Calculated properties

* RhTaTe₄ (#31), atomically thin sheet, 2 layers: PBE (remark: doubtful) electronic density of states near the Fermi level (within about 0.2 eV) 0.170 states/eV per atom
* Ge₂SSe₃Sn₂ (#6), atomically thin sheet, 1 layer: rev-vdW-DF2 (remark: doubtful) EA 3.43 eV
* Ge₂Si₄W₃ (#42): PBE electronic density of states near the Fermi level (within about 0.4 eV) 0.177 states/eV per atom
* orthorhombic PtSi (Pnma), neutral Si vacancy, 32-atom cell: SCAN electronic density of states near the Fermi level (within about 0.4 eV) 0.216 states/eV per atom
* IrO2 (P42/mnm), (001) surface, 7.9 Å film: PBEsol specific surface energy 2.84 J m-2
* BaCu (P63/mmc), (10-10) surface, 7.8 Å film: PBE work function Φ 2.68 eV [lab value: BaCu (P63/mmc): work function = 2.5 eV]
* Al₂CNTi₄(101̄0) surface (#164), 10.4 Å film: PBEsol specific surface energy 2.83 J m-2
* B2 AlPt(110) surface, 15.3 Å film: WC electronic density of states near the Fermi level (within about 0.2 eV) 0.372 states/eV per atom
* CoCu₂Ni (#47): r²SCAN electronic density of states near the Fermi level (within about 0.2 eV) 0.834 states/eV per atom, average v_F 3.192 10⁵ m/s, spin polarization ratio near the Fermi energy -64.76 %, largest local magnetic moment (spin contribution) 1.946 μ_B
* Ga₂SeTe (#160): PBE+D3(BJ) ΔH_f -0.41 eV atom⁻¹
* MnO₄Sr₂, (001) thin film, about 12 Å thick: r²SCAN (remark: not the ground state) net spin moment 0.43 μB/atom
* ferroelectric orthorhombic O₂Zr(100) surface, 8.0 Å film: PBE (remark: doubtful: the cells may differ in a second way, such as a distortion that only some of them made, so their differences needn't come from the stated change) IP 7.12 eV
* AgTlTe (Pnma), (010) surface, 7.4 Å film: PBEsol (remark: doubtful: it includes the strain energy of another functional's geometry) specific surface energy 0.28 J m-2
* Zr4AuP (P4/mcc), (101) surface, 4.1 Å film: PBE computed VBM–CBM gap 0.00 eV
* NiPtSi₂ (#26), neutral Si_Ni defect, 32-atom cell: r²SCAN electronic density of states near the Fermi level (within about 0.4 eV) 0.283 states/eV per atom
* rock-salt NTi(110) surface, 7.5 Å film: LDA (remark: doubtful: it includes the strain energy of another functional's geometry) specific surface energy 3.38 J m-2
* Cu2Al3 (P-3m1), (0001) surface, 20.2 Å film: PBE work function Φ 4.34 eV
* CdHgS₂(112̄0) surface (#156), 8.3 Å film: PBEsol IP 5.91 eV
* Al₂GaInO₆ (#8): MACE-MPA-0 (machine-learned potential) mean atomic volume 11.2 Å3/atom
* Sc3In2N5 (C2/m): PET-OMAD-S (machine-learned potential) softest optical mode frequency at q = 0 (negative if unstable) 130.5 1/cm
* CdMgO₄Zn₂ (#38): PBEsol mean atomic volume 13.5 Å3/atom
* C₃Ta₂V(001) surface (#71), 18.3 Å film: PBE work function Φ 4.00 eV
* MgTe(101̄0) surface (#186), 11.8 Å film: PBE+D3 computed VBM–CBM gap 1.91 eV [lab value: bulk MgTe (phase not stated): band gap = 3.5 eV (approximate value)]
* GaMn₃(0001) surface (#194), 6.1 Å film: LDA work function Φ 5.13 eV
* cubic spinel Al₂S₄Zn, neutral Oᵢ defect, 28-atom cell: PBEsol computed largest spacing between adjacent energy levels near the Fermi level 1.745 eV, computed HOMO-LUMO gap 1.745 eV [lab value: undoped Al2S4Zn (spinel, Fd-3m): band gap = 3.42 eV]
* Y4As2S3 (P-6m2): r²SCAN mean atomic volume 25.6 Å3/atom
* AgLi₃ (#194): PBEsol ΔH_f -0.12 eV atom⁻¹
* Ge2SSe (P21/m), sheet, 4 layers: LDA EA 3.82 eV
* BiLu₂P (#166): MACE-MPA-0 (machine-learned potential) ΔH_f -1.14 eV atom⁻¹
* BrCl₃Cu₄ (#215): r²SCAN average electron effective mass 0.25 m_e
* Li₃S₃Sb (#148): r2SCAN+D4 computed largest spacing between adjacent energy levels near the Fermi level 2.351 eV, computed HOMO-LUMO gap 2.351 eV
* Cd₂HgS₃ (#156), neutral Hg_S defect (site 1 of 6), 36-atom cell, from the pure elements: PBEsol (remark: doubtful) defect formation energy 1.87 eV